Calculated properties

DFT-r2SCAN run on TiZr2N3 (P-3m1) finished: volume per atom = 11 Å³ per atom
PET-OMat-S (machine-learned potential) run on YNiSb (F-43m), +3% uniaxial strain along [001] finished: average lattice thermal conductivity at 300 K = 6.771 W/m-K, lattice thermal conductivity perpendicular to the c axis at 300 K = 7.221 W/m-K, lattice thermal conductivity κL along c at 300 K = 5.872 W/m-K, lattice thermal conductivity (κxx + κyy + κzz)/3 at 300 K with one isotope per element = 6.926 W/m-K [experimental value: unstrained YNiSb (F-43m): thermal conductivity 2.3 W/(m K) (300 K, lattice part)]
DFT-PBEsol run on InBPSb (R3m), +1.5% biaxial strain in the (0001) plane finished: bulk modulus B0 = 70 GPa
DFT-PBEsol run on Sr4Te3Se (Pm-3m) finished: VRH shear modulus G = 23.15 GPa, Young's modulus (Voigt–Reuss–Hill average) = 57.59 GPa, Γ-point frequency of the computational cell's topmost phonon branch = 140.7 cm⁻¹, ΔE_mix vs. Fm-3m SrSe and Fm-3m SrTe = 28.02 meV atom⁻¹, ν_VRH = 0.244, polycrystalline longitudinal elastic wave velocity vl = 3.751 km s⁻¹
Vashishta (force field) run on zinc-blende InP (F-43m) (remark: without LO-TO splitting) finished: highest optical phonon frequency at Γ = 320 cm⁻¹ [experimental value: highest zone-centre phonon 304 cm⁻¹ (at room temperature, by Raman scattering, on a single crystal)]
DFT (LDA) run on ZrRuSb (F-43m) (remark: without LO-TO splitting) finished: highest optical phonon frequency at Γ = 189 cm⁻¹
DFT (LDA) run on wurtzite BeO finished: average electron effective mass = 0.65 m0
SevenNet-l3i5 (machine-learned potential) run on MgGeN2 (R-3m) finished: bulk modulus B0 = 178 GPa
DFT-r2SCAN run on LaRu2P2 (I4/mmm) finished: D(E) averaged from about 0.2 eV below to about 0.2 eV above EF = 0.451 states/eV per atom
PBE+D3(BJ) run on GaP, -1% (111) biaxial strain finished: calculated minimum vertical band gap = 1.840 eV [experimental value: unstrained GaP (F-43m): smallest direct gap 2.78 eV (298 K, at zone centre)]
RPBE run on InAlPAs (Pmm2), -0.5% (001) biaxial strain finished: volume per atom = 25 Å³ per atom
DFT-PBEsol run on Hf2TiB6 (R-3m) finished: theoretical density = 9.287 g/cc, average nearest-neighbor distance = 1.997 Å, a-axis length = 5.358 Å, unit-cell parameter c = 10.13 Å, Ti–neighbour distance averaged over the 12 closest atoms = 2.455 Å, Hf–neighbour distance averaged over the 12 closest atoms = 2.460 Å
DFT (LDA) run on CsCl-type ScRu, +0.5% (001) biaxial strain finished: ρ0λ within the basal plane = 6.232 10⁻¹⁶ Ω m², out-of-plane (c-axis) ρλ product = 6.144 10⁻¹⁶ Ω m², energy difference ΔE with respect to the unstrained lattice = 0.632 meV atom⁻¹, average in-plane normal stress (+ tensile, − compressive) = 1.429 GPa
PET-OMAD-S (machine-learned potential) run on α-Mg, +1.5% (10-10) biaxial strain finished: wavenumber of the lowest-lying optical phonon at the Brillouin zone centre (negative if imaginary) = 118.5 cm⁻¹
revTPSS run on Na (Im-3m) finished: volume per atom = 36 Å³ per atom [experimental value: volume 37.98 Å³/atom (78 K, diffraction)]
DFT-PBEsol run on AgAl (P3m1) finished: resistivity ρ at 300 K = 9 μΩ·cm
DFT-PBEsol run on RbScS2 (R-3m) finished: formation enthalpy = -1.8 eV per atom
DFT (LDA) run on L12 ScAl3, pressurized to 5 GPa finished: volume per atom = 15 Å³ per atom
DFT-PBEsol run on NbRe2 (I4/mmm) finished: resistivity ρ at 300 K = 15 μΩ·cm
DFT-PBEsol run on 2H-SiC, +3% (0001) biaxial strain finished: volume per atom = 11 Å³ per atom [experimental value: unstrained SiC (P63mc): volume 10.34 Å³/atom (diffraction)]
PET-OMat-S (machine-learned potential) run on antiperovskite MgCNi3, -1.2% (001) biaxial strain finished: energy difference ΔE with respect to the unstrained lattice = 3.680 meV atom⁻¹, average in-plane normal stress (+ tensile, − compressive) = -4.586 GPa
DFT-r2SCAN run on ZrVC2 (R3m) finished: D(E) averaged from about 0.2 eV below to about 0.2 eV above EF = 0.556 states/eV per atom, mean Fermi velocity ⟨vF⟩ = 2.845 10⁵ m/s
DFT-PBEsol run on NaHF2 (I4/mcm) (remark: without LO-TO splitting) finished: highest optical phonon frequency at Γ = 1791 cm⁻¹ [experimental value: NaHF2 (R-3m): highest zone-centre phonon 1500 cm⁻¹ (A2u, HF2 asymmetric stretch, broad band, vibrational and neutron spectroscopy)]
SCAN run on cubic perovskite CsCaBr3 finished: calculated minimum vertical band gap = 5.424 eV
DFT-PBEsol run on AlBPSb (P3m1) finished: calculated minimum vertical band gap = 1.139 eV
MACE-MPA-0 (machine-learned potential) run on B2 CoAl (Pm-3m) finished: formation enthalpy = -0.6 eV per atom [experimental value: formation enthalpy -26.4 kcal/mol (CsCl type)]
DFT-PBEsol run on zinc blende CdSe, [001] axis strained uniaxially by -1.6% finished: average electron effective mass = 0.05 m0 [experimental value: CdSe (F-43m): electron mass 0.119 m_e (film, doped, 10.5 nm, 4.2 K, cyclotron resonance)]
GFN1-xTB (tight binding) run on NiSi2 (Fm-3m), at 5 GPa finished: volume per atom = 14 Å³ per atom [experimental value: NiSi2 (Fm-3m) at ambient pressure: volume 13.17 Å³/atom (diffraction)]
PET-OMat-S (machine-learned potential) run on D022 TiAl3, pressurized to 6 GPa (remark: without LO-TO splitting) finished: highest optical phonon frequency at Γ = 372 cm⁻¹
TPSS run on CuAu-ordered GaAlN2 finished: calculated minimum vertical band gap = 2.709 eV
DFT-PBE run on Mg3Be (P63/mmc) finished: D(E) averaged from about 0.4 eV below to about 0.4 eV above EF = 0.328 states/eV per atom
PBE+D3(BJ) run on Al2AsSb (P-4m2), +0.75% (001) biaxial strain finished: hole effective mass (harmonic mean over directions) = 0.191 m0, energy difference ΔE with respect to the unstrained lattice = 0.808 meV atom⁻¹, average in-plane normal stress (+ tensile, − compressive) = 0.677 GPa